First-principles data

Q: What does PBE give for alpha-Sr3P2O8 (R-3m) ((0001) biaxial strain, ε = -0.8%)?
A: The calculated lowest direct band-gap energy E_dir is 5.737 eV.

Q: What does HSE06 give for a sheet of Br1 Cu1 Te2 (same cell size and shape as CuTe2Cl)?
A: The calculated lowest direct band-gap energy E_dir is 2.102 eV.

Q: What does LDA give for Co1 Si1 V1 (F-43m) (+3% (001) biaxial strain, out-of-plane dimension fixed)?
A: The calculated lowest direct band-gap energy E_dir is 0.829 eV.

Task: estimate the HSE06@PBE result for chalcopyrite AgAlSe2 (I-42d).
Answer: calculated lowest direct band-gap energy E_dir 2.260 eV
Experimentally, it has a band gap of 2.55 eV.

Q: What does PBE give for α-quartz SiO2 (P3221) ((0001) biaxial strain, ε = -1%)?
A: The calculated lowest direct band-gap energy E_dir is 6.005 eV.
In experiments on unstrained SiO2 (P42/mnm), the optical gap is 8.75 eV (single crystal, 290 K, optical absorption threshold).

Q: What does HSE06 give for ordered InP0.75As0.25 (Cm)?
A: The calculated lowest direct band-gap energy E_dir is 0.903 eV.

Task: estimate the PBE result for LiI (Fm-3m).
Answer: calculated lowest direct band-gap energy E_dir 4.265 eV
When LiI (Fm-3m) is measured, the band gap is 6.1 eV (rock salt, mostly low-temperature values).

Task: estimate the PBE0@PBE result for ordered Sn0.5Ge0.5O2 (Pnc2).
Answer: calculated lowest direct band-gap energy E_dir 3.431 eV